Q: What does DFT-HSE06 give for C4Si3Sn (P3m1)?
A: The computed bandgap is 1.9 eV.

Task: estimate the PET-OMat-S (machine-learned potential) result for Mg_Ti (site 1 of 2) in GeHfSi3Ti (Cm) (1 of 4 replaced).
Answer: substitution energy E_sub 2.6 eV

Q: What does vdW-DF2 give for indium gallium aluminum phosphide (InGa2Al2P5) (R3m) (remark: doubtful: it includes the strain energy of another functional's geometry)?
A: The heat of formation is -0.5 eV/atom.

Q: What does DFT (LDA) give for RhCo (P-6m2)?
A: The magnetic moment is 1.0 Bohr magnetons per atom.

Q: What does DFT-r2SCAN give for the Th-Co-Sn-Pb compound Th3Co3Sn2Pb (Amm2)?
A: The mean interatomic distance between lead and its 12 nearest neighbouring atoms is 3.161 Å.

Measurements on Mo2S3Se (alloy, P63/mmc) find an optical gap of 1.79 eV (1 layer, photoluminescence).
Q: What does PBE+D3(BJ) give for In_Mo (next to 4 S and 2 Se) in Mo2S3Se (P-1) (1 of 8 replaced) (remark: doubtful: the moment doesn't fit the electron count, so bands are partly filled on this k-mesh)?
A: The computed largest spacing between adjacent energy levels near the Fermi level is 0.350 eV and the computed E_gap (HOMO-LUMO) is 0.000 eV.

Q: What does PBE+D3(BJ) give for the (110) surface plane of lithium copper hydride (LiCuH2) (I-42d) (6.0 Å slab)?
A: The E_vac − E_VBM is 4.3 eV.

Q: What does HSE06@PBE give for a (10-10) film of zinc sulfide (ZnS) (about 10 Å thick, with oxygen in place of the outermost sulfur)?
A: The computed bandgap is 2.7 eV.

Task: estimate the DFT-PBE result for Sn substituting for As in CoAs (Pnma) (1 in 16).
Answer: density of states N(E) averaged over approximately EF ± 0.4 eV 0.569 states/eV per atom, net spin magnetization integrated over the cell 3.41 μ_B and largest local magnetic moment (spin contribution) 0.290 μ_B

Task: estimate the DFT-PBE result for the (100) surface of PdNiGe2 (Pmn21) (7.0 Å film).
Answer: electron work function 4.4 eV

Task: estimate the DFT-PBEsol result for the (010) surface plane of palladium platinum germanide (PdPt5Ge3) (Amm2) (11.8 Å slab).
Answer: mean nearest-neighbour distance 2.482 Å, z_max − z_min of the slab's atomic positions 9.941 Å and shortest interatomic distance 2.368 Å

Q: What does PBE0 give for N_O in antifluorite K2O (1 of 8 replaced) (remark: doubtful)?
A: The computed largest spacing between adjacent energy levels near the Fermi level is 2.384 eV.

Task: estimate the rev-vdW-DF2 result for a sheet of Cr2SeTe (P4mm) (2 layers thick).
Answer: largest local magnetic moment (spin contribution) 0.373 μ_B

Task: estimate the DFT-PBE result for the Pt-Cu-Al compound Pt2CuAl6 (I4/mmm).
Answer: compression modulus 116 GPa

Task: estimate the DFT-PBEsol result for neutral V_O in delafossite CuInO2 (R-3m) (28-site supercell).
Answer: maximum change in position of a host atom 0.405 Å

Q: What does DFT-r2SCAN give for Zn3SSe2 (R3)?
A: The computed bandgap is 2.1 eV.